DFT results

Task: estimate the DFT (PBEsol) result for monoclinic Ta-Cr compound Ta5Cr (C2/m, No. 12) (uniaxially strained by +2% along [001], zero transverse strain) (remark: without LO-TO splitting).
Answer: highest zone-center phonon 219 cm-1

Task: estimate the DFT (PBEsol) result for orthorhombic Mo-Rh-Ag compound Mo2RhAg (Pmmm, No. 47) (remark: without LO-TO splitting).
Answer: highest zone-center phonon 234 cm-1

Task: estimate the DFT (PBEsol) result for orthorhombic sodium tetrachlorozincate (Cmmm, No. 65) (remark: without LO-TO splitting).
Answer: highest zone-center phonon 232 cm-1

Task: estimate the DFT (PBEsol) result for monoclinic AgBa2Cd2CuS5 (Cm, No. 8) (+2.25% biaxial strain parallel to (001)) (remark: without LO-TO splitting).
Answer: highest zone-center phonon 297 cm-1

Q: What does HSE06 hybrid DFT give for tetragonal Y-Ag-Ga compound Y3AgGa2 (P4/mmm, No. 123) (at the lattice parameters of Sc3AgGa2) (remark: without LO-TO splitting)?
A: The highest zone-center phonon is 216 cm-1.

Task: estimate the DFT (PBEsol) result for tetragonal niobium germanide Nb2Ge3 (I4/mmm, No. 139) (remark: without LO-TO splitting).
Answer: highest zone-center phonon 220 cm-1

Task: estimate the r2SCAN meta-GGA result for rhombohedral Al3GaP2Sb2 (R3m, No. 160) (remark: without LO-TO splitting).
Answer: highest zone-center phonon 436 cm-1

Q: What does r2SCAN+D3(BJ) give for BiN2F5 (Immm) (remark: without LO-TO splitting)?
A: The highest zone-center phonon is 2420 cm-1.

Q: What does HSE06 hybrid DFT give for hexagonal diamond silicon (P63/mmc, No. 194) (+2% biaxial strain parallel to (11-20)) (remark: without LO-TO splitting)?
A: The highest zone-center phonon is 513 cm-1.
Experimentally, unstrained Si (4-layer polytype, P63/mmc) has a highest zone-centre phonon of 516 cm⁻¹ (powder, Raman at room temperature).

Task: estimate the DFT (PBEsol) result for cubic Ca-Mg-Zn-Al compound CaMgZnAl (F-43m, No. 216) (pressurized to 3 GPa) (remark: without LO-TO splitting).
Answer: highest zone-center phonon 279 cm-1

Q: What does r2SCAN meta-GGA give for CsRbLiInH6 (P3m1) (+1.6% biaxial strain in the (0001) plane, other dimensions held) (remark: without LO-TO splitting)?
A: The highest zone-center phonon is 1363 cm-1.

Task: estimate the DFT-LDA result for 2H-tungsten diselenide (+1.5% shear deformation between [11-20] and [0001]) (remark: without LO-TO splitting).
Answer: highest zone-center phonon 310 cm-1
When unstrained WSe2 (P63/mmc) is measured, the highest zone-centre phonon is 310 cm⁻¹ (resonant Raman scattering).

Q: What does optB88-vdW give for rhombohedral lead tin selenide PbSnSe2 (R3m, No. 160) (remark: without LO-TO splitting)?
A: The highest zone-center phonon is 155 cm-1.

Task: estimate the DFT (PBEsol) result for trigonal ordered In0.25Ga0.75As (P3m1, No. 156) (remark: without LO-TO splitting).
Answer: highest zone-center phonon 261 cm-1

Q: What does PET-OMAD-S (machine-learned potential) give for cubic Nb-W-Mo compound NbW2Mo (F-43m, No. 216) (remark: without LO-TO splitting)?
A: The highest zone-center phonon is 238 cm-1.

Task: estimate the HSE06+D3 result for monoclinic BrCl2In (C2/m, No. 12) (+4.5% shear deformation between [010] and [001]) (remark: without LO-TO splitting).
Answer: highest zone-center phonon 280 cm-1

Q: What does HSE06 hybrid DFT give for LaRhSi (P4/nmm) (remark: doubtful: it relaxed to a cell whose proportions differ from the given one's by over 8%; without LO-TO splitting)?
A: The highest zone-center phonon is 352 cm-1.

Task: estimate the HSE06 hybrid DFT result for tetragonal copper zinc gallium telluride CuZn2GaTe4 (I-42m, No. 121) (-1.6% biaxial strain parallel to (100)) (remark: without LO-TO splitting).
Answer: highest zone-center phonon 208 cm-1

Q: What does MACE-MPA-0 (machine-learned potential) give for tetragonal W-Mn-Al compound WMnAl (I4mm, No. 107) (remark: without LO-TO splitting)?
A: The highest zone-center phonon is 305 cm-1.

Q: What does DFT (PBEsol) give for orthorhombic Mg-Sc-Pd-Zn compound Mg5ScPd3Zn3 (Imm2, No. 44) (remark: without LO-TO splitting)?
A: The highest zone-center phonon is 288 cm-1.

Q: What does PET-OMAD-S (machine-learned potential) give for monoclinic GaGeSi2 (Cm, No. 8) (remark: doubtful: it relaxed to a cell whose proportions differ from the given one's by over 8%; without LO-TO splitting)?
A: The highest zone-center phonon is 403 cm-1.

Q: What does PET-MAD-S 1.6 (machine-learned potential) give for HfZr4Ag (P4/mmm) (remark: without LO-TO splitting)?
A: The highest zone-center phonon is 173 cm-1.

Task: estimate the PET-OMAD-S+D3(BJ) (machine-learned potential) result for tetragonal ordered Mg0.2Cd0.8Se (I-4, No. 82) (remark: without LO-TO splitting).
Answer: highest zone-center phonon 288 cm-1

Task: estimate the DFT (PBEsol) result for orthorhombic Zr-Pt compound ZrPt (Pmma, No. 51) (at the lattice parameters of TiPt) (remark: without LO-TO splitting).
Answer: highest zone-center phonon 269 cm-1